Computed values

Y2Fe3Si4 (space group Ibam) / r²SCAN / formation energy -0.5 eV/atom
Zr<sub>2</sub>TaNb<sub>2</sub>Mn<sub>6</sub>Fe<sub>2</sub>Al<sub>2</sub> (space group I-4), (100) surface / r²SCAN / surface energy 2.3 J/m2
Li3MnNb3O7 (space group P3m1) / r²SCAN+U / largest atomic moment 3.78 μB / magnetisation 0.00 T / lead of parallel spins over the best other order -304 meV per magnetic atom
Lu-Sc-V-Fe compound LuScVFe<sub>3</sub> (space group P2<sub>1</sub>3), (210) surface / r²SCAN / surface energy 2.0 J/m2
Mg<sub>2</sub>FeGaMo<sub>2</sub>O<sub>8</sub> (space group Imm2) / r²SCAN+U / formation energy -2.3 eV/atom
ZnGeF<sub>4</sub> (space group P2<sub>1</sub>) / r²SCAN / volume 14 Å³/atom
Na-Ca-Bi compound NaCaBi (space group P4/nmm) / r²SCAN / formation energy -0.8 eV/atom
Ge<sub>3</sub>MoO<sub>6</sub> (space group P-31c) / r²SCAN+U / magnetic moment 0.0 μB/atom
H<sub>6</sub>ThY<sub>3</sub> (space group R-3m) / r²SCAN, harmonic / lowest optical phonon at Γ (negative if imaginary) by r2SCAN 66 cm⁻¹ / highest phonon at Γ without the LO shift by r2SCAN 1140 cm⁻¹ / lowest phonon among the waves that double the cell (negative if imaginary) by r2SCAN 34 cm⁻¹ / most imaginary phonon (negative, or 0 if there is none) by r2SCAN 0 cm⁻¹ / top of the phonon spectrum by r2SCAN 1144 cm⁻¹ / mean phonon frequency by r2SCAN 669 cm⁻¹
Y-Ti-Nb compound YTiNb (space group I4/mmm) / r²SCAN / volume 24 Å³/atom
titanium(IV) selenide (TiSe<sub>2</sub>) (space group R-3m) / r²SCAN+rVV10 / volume 23 Å³/atom [observed: TiSe2 (P-3m1): volume = 21.80 Å³/atom (diffraction)]
FeRh2H (space group Immm) / r²SCAN / density 10.21 g/cm³ / energy above competing phases 134 meV/atom / cohesive energy 4.47 eV/atom / states at Fermi level 0.86 per eV per atom
Zn<sub>2</sub>OSe (space group P3) / r²SCAN+rVV10 / density 5.64 g/cm³ / energy above competing phases 75 meV/atom / cohesive energy 3.40 eV/atom
LaSbO3 (space group Pnma) / HSE / volume 17 Å³/atom
copper gallium tantalum selenide (Cu<sub>2</sub>Ga<sub>2</sub>TaSe<sub>5</sub>) (space group C2/m) / r²SCAN+rVV10 / formation energy -0.6 eV/atom
GeV<sub>2</sub>N<sub>4</sub> (space group Fd-3m), double counting: fixed, bands: pbesol, kelvin: 600 / PBEsol+DMFT at 600 K with a fixed double counting, paramagnetic / paramagnet's gap by DMFT 0.0 eV / mass enhancement by DMFT 1.46 / electronic heat capacity coefficient γ by DMFT, per formula unit 19.7 mJ/(mol K²) / paramagnet's largest lasting local moment along one axis by DMFT 0.36 μB / largest instantaneous local moment along one axis by DMFT 1.67 μB
Co<sub>2</sub>ClF<sub>3</sub> (space group P2/m) / r²SCAN+U+rVV10 / magnetic moment 0.0 μB/atom
zirconium tungsten nitride (Zr<sub>2</sub>WN<sub>4</sub>) (space group C2/m) / r²SCAN / density 8.06 g/cm³ / cohesive energy 6.82 eV/atom / states at Fermi level 0.169 per eV per atom
rhodium titanium nitride (RhTi<sub>4</sub>N<sub>3</sub>) (space group P6<sub>3</sub>/mmc), partner: Ti(0001), face: (0 0 1) / a learned potential, on a structure that it relaxed and DFT didn't / work of adhesion to Ti(0001) by a learned potential, on a structure that it relaxed and DFT didn't 4.92 J/m² / wetting ratio with Ti(0001) by a learned potential, on a structure that it relaxed and DFT didn't 1.04
Y2Mn3P4 (space group P63/mmc) / r²SCAN+rVV10 / density 5.02 g/cm³ / energy above competing phases 86 meV/atom / cohesive energy 4.78 eV/atom / states at Fermi level 0.19 per eV per atom
Ag22Cd17S8 (space group P-4m2) / r²SCAN+rVV10 / density 7.83 g/cm³ / energy above competing phases 30 meV/atom / cohesive energy 2.77 eV/atom / states at Fermi level 0.19 per eV per atom
BiCu(CO3)2 (space group P21) / r²SCAN+rVV10 / formation energy -1.3 eV/atom
SiCO<sub>4</sub> (space group I-4), (001) surface / r²SCAN (remark: may be polar) / surface energy 1.0 J/m2
scandium rhodium aluminum boride (Sc<sub>2</sub>Rh<sub>5</sub>AlB<sub>2</sub>) (space group P4/mmm) / r²SCAN / density 7.76 g/cm³ / cohesive energy 5.83 eV/atom / states at Fermi level 0.382 per eV per atom